Compound, Space group, Case, Functional, Result, experiment
SnTa₄Se₁₀, No. 160, "biaxial ε∥ = +2.4%, (0001) plane", PBE+D3(BJ), mean atomic volume 22.6 Å^3/atom, -
Ga5AlN6, Cm, -, PET-OMat-S (machine-learned potential), Debye temperature (elastic) 665.9 K, -
ordered SnS₀.₅Se₀.₅, No. 38, -, rev-vdW-DF2, cell length a 4.194 angstrom; unit cell dimension b 4.186 angstrom; lattice parameter c 11.62 angstrom; D_calc 5.675 g/cm^3; average nearest-neighbor distance 2.671 angstrom; minimum distance from Se to its nearest neighbors 2.740 angstrom, -
CuGaTe2, I41/amd, -, PET-MAD-S 1.6 (machine-learned potential), formation energy from the elements -0.09 eV/atom, CuGaTe2 (I-42d): formation enthalpy -168.2 kJ/mol
AlCu, No. 187, -, GGA-PBE, minimum optical phonon frequency ω_min at the Γ point (imaginary modes negative) 169.7 cm-1, -
ordered Ge₀.₂Si₀.₈, No. 166, -, MACE-MPA-0 (machine-learned potential), bulk modulus 82 GPa, -
Al₆ZnSiN₈, No. 6, -, WC, formation energy from the elements -1.51 eV/atom, -
TiO₂, No. 62, shear strain of +0.75% between the [100] and [001] directions, HSE06 hybrid DFT, computed smallest valence-to-conduction band gap at the same k-point 4.954 eV, "unstrained TiO2 (anatase, I41/amd): smallest direct gap 3.5 eV"
ordered Sn₀.₅Ge₀.₅Te, No. 166, -, PET-OMAD-S (machine-learned potential), mean atomic volume 28.2 Å^3/atom, -
AgCaAs, No. 194, -, PET-MAD-S 1.6 (machine-learned potential), mean atomic volume 22.4 Å^3/atom, AgCaAs (P-62m): volume 21.32 Å³/atom (diffraction)
MnCoSr₂O₅, No. 123, +2.4% strain applied along the [001] axis, BLYP, average DOS within approximately ±0.2 eV of the Fermi level 0.664 states/eV per atom; spin polarization P close to the Fermi level -72.87 %; largest atomic spin magnetic moment 2.919 μB, -
TaC, P63/mmc, -, revPBE, mean atomic volume 13.3 Å^3/atom, TaC (Fm-3m): volume 11.04 Å³/atom (diffraction)